Crystal; Symmetry; Case; Theory; Remark; Cell volume per atom [Å³/atom]; experimental value
Ga2TaAsO8; Cmmm; -; PET-MAD-S 1.6+D3(BJ) (machine-learned potential); -; 10.1; -
Pd₅Ag₃; Cmmm; +1.6% uniaxial strain parallel to [010]; AM05; -; 15.3; -
ordered AlSnSe₁.₅S₀.₅; Fmm2; -; MACE-MPA-0 (machine-learned potential); -; 25.9; -
Rb₂AuI; Fm-3m; -; DFT-r2SCAN; -; 39.4; -
K₃Ta₂BiO₉; P-3m1; (0001)-plane biaxial strain: +2.25%; WC; -; 13.8; -
CsAuO; Cmcm; -; MACE-MPA-0 (machine-learned potential); doubtful: it relaxed to a cell whose proportions differ from the given one's by over 8%; 33.5; CsAuO (I4/mmm): volume = 26.54 Å³/atom (diffraction)
KNaS; Pnma; -; PET-OMAD-S (machine-learned potential); -; 33.7; -
Cs₂N₃I; P4/mbm; -; DFT-r2SCAN; -; 30.6; -
Rb₂CdF₂I₂; I4/mmm; (001)-plane biaxial strain: -0.5%; SevenNet-0+D3(BJ) (machine-learned potential); -; 28.4; -
BiTeF; P3m1; +0.8% uniaxial strain along [11-20]; HSE06+D3; -; 25.7; -
ZrInAl2; P4/mmm; -; optB88-vdW; -; 19.1; -
CdHg4SeTe4; R3m; -; SOGGA11; -; 37.5; -